DFT results

Experimentally, Rh2 Sn1 V1 (I4/mmm) has a = 4.062, c = 7.291 Å (diffraction). LAK gives Rh2 Sn1 V1 (I4/mmm, no. 139) a cell length a of 4.237 Å and a lattice parameter c of 7.147 Å.
Measurements on HfMn2 (P63/mmc) find a = 5.007, c = 8.237 Å (MgZn2 type (C14)). r²SCANh predicts that MgZn2-type HfMn2 has a cell length a of 5.285 Å and a lattice parameter c of 8.490 Å.
Experimentally, FeSO4·H2O (C2/c) has a = 7.04, b = 7.576, c = 7.745 Å (single crystal, 113 K, single-crystal XRD, on the paper's own axes). RPBE gives szomolnokite (FeSO4·H2O) (C2/c, no. 15) a cell length a of 7.107 Å, a b of 7.964 Å, a lattice parameter c of 7.941 Å and a beta of 114.38 degrees.
When ZrCr2 (Fd-3m) is measured, a = 7.204 Å (C15). rev-vdW-DF2 predicts that C15 ZrCr2 (Fd-3m) has a cell length a of 7.091 Å.
When Co2 Si1 (Pnma) is measured, a = 4.918, b = 3.738, c = 7.109 Å (diffraction, on the paper's own axes). OFR2 predicts that Co2 Si1 (Pnma, no. 62) has a cell length a of 4.827 Å, a b of 3.683 Å and a lattice parameter c of 6.959 Å.
When MnCO3 (R-3c) is measured, a = 4.777, c = 15.664 Å (calcite type (rhodochrosite), 299 K, X-ray diffraction). vdW-DF-cx gives rhodochrosite (MnCO3) a cell length a of 4.767 Å and a lattice parameter c of 15.417 Å.
As measured, K1 Lu1 O8 W2 (C2/c) has a = 10.576, b = 10.214, c = 7.487 Å (single crystal, single-crystal X-ray diffraction, on the paper's own axes). LAK predicts that K1 Lu1 O8 W2 (C2/c, no. 15) has a cell length a of 10.720 Å, a b of 10.266 Å, a lattice parameter c of 7.601 Å and a beta of 131.16 degrees.
In experiments on Nb1 Rh3 (Pm-3m), a = 3.857 Å (diffraction). AM05 gives Nb1 Rh3 (Pm-3m, no. 221) a cell length a of 3.839 Å.
Experimentally, La2O2S (P-3m1) has a = 4.04, c = 6.89 Å (Ce2O2S type). r2SCAN gives hexagonal La2O2S (P-3m1) a cell length a of 4.058 Å and a lattice parameter c of 6.959 Å.
In experiments on CuAlTe2 (I-42d), a = 5.96 Å (chalcopyrite, 300 K). OFR2 predicts that CuAlTe2 (I-42d) has a cell length a of 5.996 Å and a lattice parameter c of 11.922 Å.
In experiments on F3 Ga1 (R-3c), a = 5.012, c = 12.99 Å (293 K, diffraction). BEEF-vdW predicts that F3 Ga1 (R-3c, no. 167) has a cell length a of 5.090 Å and a lattice parameter c of 13.367 Å.
Experiment gives LiAlO2 (P41212) a = 5.169, c = 6.268 Å. r²SCAN+rVV10 predicts that tetragonal γ-LiAlO2 has a cell length a of 5.144 Å and a lattice parameter c of 6.232 Å.
Experimentally, RhGa (Pm-3m) has a = 3.01 Å (CsCl type). PBE+D3 predicts that B2 RhGa (Pm-3m, no. 221) has a cell length a of 3.002 Å.
In experiments on BP (F-43m), a = 4.538 Å. PBE+D3 gives zinc-blende BP a cell length a of 4.508 Å.
optB88-vdW gives Ce1 P2 S7 Tl2 (P21/c, no. 14) a cell length a of 9.239 Å, a b of 6.767 Å, a lattice parameter c of 20.637 Å and a beta of 107.89 degrees.
In the lab, N4 Th3 (R-3m) shows a = 3.871, c = 27.385 Å (hR7). B3LYP predicts that N4 Th3 (R-3m, no. 166) has a cell length a of 3.887 Å and a lattice parameter c of 28.026 Å.
Measurements on Al1 O8 Te2 V1 (P21/c) find a = 7.935 Å (298 K, X-ray diffraction, on the paper's own axes). PBE+U gives Al1 O8 Te2 V1 (P21/c, no. 14) a cell length a of 8.321 Å, a b of 4.896 Å, a lattice parameter c of 17.841 Å and a beta of 112.42 degrees.
In the lab, Cs2AgBiCl6 (Fm-3m) shows a = 10.777 Å (double perovskite). HSEsol predicts that Cs2AgBiCl6 double perovskite (Fm-3m) has a cell length a of 10.702 Å.
In the lab, La1 Ni1 O2 (P4/mmm) shows a = 3.958, c = 3.363 Å (infinite-layer tetragonal, 300 K, powder XRD). revPBE predicts that La1 Ni1 O2 (P4/mmm, no. 123) has a cell length a of 3.990 Å and a lattice parameter c of 3.406 Å.
In the lab, MoSe2 (P63/mmc) shows a = 3.292, c = 12.936 Å (X-ray diffraction). MS2 gives 2H-MoSe2 (P63/mmc) a cell length a of 3.285 Å and a lattice parameter c of 13.903 Å.
Experiment gives BaCO3 (Pnma) a = 6.434, b = 5.316, c = 8.906 Å (diffraction, on the paper's own axes). r2SCAN gives witherite (BaCO3) (Pnma, no. 62) a cell length a of 6.450 Å, a b of 5.346 Å and a lattice parameter c of 8.981 Å.
Measurements on HgTe (F-43m) find a = 6.463 Å (zincblende, 300 K). HSE06 predicts that HgTe (F-43m) has a cell length a of 6.564 Å.
Experiment gives P2 S8 Zn3 (P-4n2) a = 7.823, c = 9.053 Å (diffraction). OFR2 predicts that P2 S8 Zn3 (P-4n2, no. 118) has a cell length a of 7.741 Å and a lattice parameter c of 9.086 Å.
Experiment gives Sr2YbNbO6 (P21/c) a = 5.79, b = 5.817 Å (295 K, neutron powder diffraction, on the paper's own axes). BLYP predicts that double perovskite Sr2YbNbO6 has a cell length a of 5.879 Å, a b of 5.947 Å, a lattice parameter c of 10.183 Å and a beta of 125.05 degrees.